According to HSE06+D3(BJ), a two-dimensional (2D) nanosheet of TaHf$_2$Se$_6$ (C2/m, no. 12) (1L) (remark: doubtful: it includes the strain energy of another functional's geometry) has an energy of formation of -1.11 eV per atom.
At the HSE06 level, the (1 0 1) MoV surface (P4/nmm, no. 129) (10.9 Å thick film) shows a theoretical band gap of 0.00 eV.
According to CAM-B3LYP, Rh$_{Ga}$ in wolframite-type gallium tantalate (substituted fraction x = 1/4) has a theoretical widest gap near the Fermi level of 6.819 eV and a theoretical gap between filled and empty levels of 6.819 eV. In experiments on undoped GaTaO4 (P2/c), the band gap is 4.61 eV (powder, diffuse reflectance).
According to MS-B86bl, Hf$_6$CN (P$\bar{3}$1c, no. 163) (remark: doubtful: it includes the strain energy of another functional's geometry) has an energy of formation of -0.68 eV per atom.
At the r2SCAN level, Al$_3$Cu$_2$Au (P4/mmm, no. 123) shows a density of states within about 0.4 eV of the Fermi level of 0.252 states/eV per atom.
At the PET-MAD-S 1.6 (machine-learned potential) level, RhTi$_2$S$_4$ (C2/m, no. 12) shows a bulk modulus of 97 GPa.
At the PBEsol level, the (10$\bar{1}$0) Bi$_2$PtSr$_6$ surface (P$\bar{6}$2m, no. 189) (22.9 Å thick film) shows a work function of 2.58 eV.
At the PET-MAD-S 1.6 (machine-learned potential) level, Nb substituting for V in VSiSb (P4/nmm) (1 in 8) shows a substitution energy of -0.43 eV.
According to PET-MAD-S 1.6 (machine-learned potential), the (100) surface of CdZn4SSe4 (I-4m2) (4.0 Å film) has a surface energy of 0.36 J/m².
According to PBEsol, Ba$_4$TeSeH$_4$ (Cmmm, no. 65) has an energy of formation of -1.06 eV per atom.
At the PBEsol level, AlZn$_2$Y$_2$ (P4/mbm, no. 127) shows a volume of 20.9 Å³ per atom.
According to PBEsol, a neutral Pt vacancy (next to 3 Al and 6 U) in UPtAl (P-62m) (27-atom cell) has a mean outward shift of the defect site's first shell of neighbours of -0.261 Å and a largest shift of a host atom of 0.521 Å.
According to LDA, Sc$_{Zn}$ in orthorhombic copper zinc silicon sulfide (substituted fraction x = 1/4) (remark: doubtful: the moment doesn't fit the electron count, so bands are partly filled on this k-mesh) has a net spin moment of the cell of 0.870 μB and a largest spin moment on one atom of 0.412 μB.
At the vdW-DF3-opt1 level, the (1 0 0) CuPd$_2$Zr surface (Pmmn, no. 59) (4.6 Å thick film) shows a density of states within about 0.2 eV of the Fermi level of 0.496 states/eV per atom.
According to HSE06, La$_{Ca}$ in Cu$_2$CaO$_3$ (Pmmn, no. 59) (substituted fraction x = 1/8) has a density of states within about 0.4 eV of the Fermi level of 0.220 states/eV per atom.
At the PBEsol+DMFT level, the (1 0 0) CrNb$_4$N$_5$ surface (I4/m, no. 87) (6.9 Å thick film) shows a largest lasting moment of a d shell in the paramagnet of 3.603 μB and a largest instantaneous moment of a d shell of 3.768 μB.
At the r2SCAN+D3(BJ) level, the (1 1 0) monoclinic hafnium oxide surface (P2$_1$/c, no. 14) (10.8 Å thick film) shows a surface energy of 1.83 J/m².
At the r2SCAN level, Pd$_{Ru}^{×}$ in Pd$_3$Pt$_4$Ru (I4/mmm, no. 139) (32-atom cell, μ$_i$ = μ$_i$(pure element)) shows a defect formation energy of -0.39 eV.
At the vdW-DF3-opt2 level, In$_4$Cu$_5$Ni$_3$ (P$\bar{3}$m1, no. 164) shows a density of states within about 0.4 eV of the Fermi level of 0.417 states/eV per atom.
According to optB88-vdW, the (1 0 1) Ti$_2$Ge surface (P4/nmm, no. 129) (9.7 Å thick film) has a theoretical band gap of 0.00 eV.
According to HSE06, Ge$_{Si}$ in Ba$_3$Fe$_3$Si$_2$NbO$_{14}$ (P321, no. 150) (substituted fraction x = 1/4) (remark: not the ground state) has a theoretical widest gap near the Fermi level of 3.636 eV, a theoretical gap between filled and empty levels of 3.636 eV, a net spin moment of the cell of 30 μB and a largest spin moment on one atom of 3.996 μB.
According to HISS, the (11$\bar{2}$0) ZnLaPS surface (R$\bar{3}$m, no. 166) (6.5 Å thick film) has an electron affinity of 2.64 eV.
At the TASK level, V$_{Ba}^{×}$ (3-fold site) in Mg$_2$Ba$_2$Sb$_2$O (P6$_3$/mmc, no. 194) (cell size N$_{atoms}$ = 42) (remark: doubtful: the moment doesn't fit the electron count, so bands are partly filled on this k-mesh) shows a net spin moment of the cell of 0.903 μB and a largest spin moment on one atom of 0.049 μB.
According to PBEsol, RbSbS$_2$ (P$\bar{1}$, no. 2) has a volume of 29.2 Å³ per atom. Experiment gives RbSbS2 (P1) a volume of 29.52 Å³/atom (diffraction).